Calculated properties

Q: What does RPA@r2SCAN give for La2Co in R-3m (remark: doubtful: it includes the strain energy of another functional's geometry)?
A: The formation energy from the elements is 0.12 eV/atom.

Task: estimate the PBEsol result for W2Fe3As in P6_3/mmc.
Answer: formation energy from the elements -0.09 eV/atom

Task: estimate the PET-OMat-S (machine-learned potential) result for AuZnAs in P6_3mc.
Answer: formation energy from the elements -0.10 eV/atom

Q: What does WC give for Ca2Rh3Zn in R-3m (remark: doubtful: it includes the strain energy of another functional's geometry)?
A: The formation energy from the elements is -0.48 eV/atom.

Q: What does r2SCAN give for Na4AuH3 in Fmmm (remark: doubtful: it includes the strain energy of another functional's geometry)?
A: The formation energy from the elements is -0.18 eV/atom.

Q: What does mBEEF give for CrWCo10 in Cm (remark: doubtful: it includes the strain energy of another functional's geometry)?
A: The formation energy from the elements is 0.12 eV/atom.

Q: What does MACE-MPA-0 (machine-learned potential) give for ordered Hg0.4Zn0.6S0.2Se0.8 in R3m?
A: The formation energy from the elements is -0.50 eV/atom.

Task: estimate the optB88-vdW result for Ti2Ni4ZnAl in P-3m1.
Answer: formation energy from the elements -0.46 eV/atom

Task: estimate the BEEF-vdW result for ZrSn2PtSe8 in P2/m.
Answer: formation energy from the elements -0.55 eV/atom

Q: What does PBEsol give for Y2Sb in P4/nmm?
A: The formation energy from the elements is -0.89 eV/atom.

Task: estimate the SCAN+rVV10 result for Mo4GeC2P in P-6m2.
Answer: formation energy from the elements -0.11 eV/atom

As measured, HfPd3 (P63/mmc) has a formation enthalpy of -354 kJ/mol, or -0.9172 eV/atom (powder, direct synthesis calorimetry).
Task: estimate the r2SCAN result for HfPd3 in Pm-3m.
Answer: formation energy from the elements -0.89 eV/atom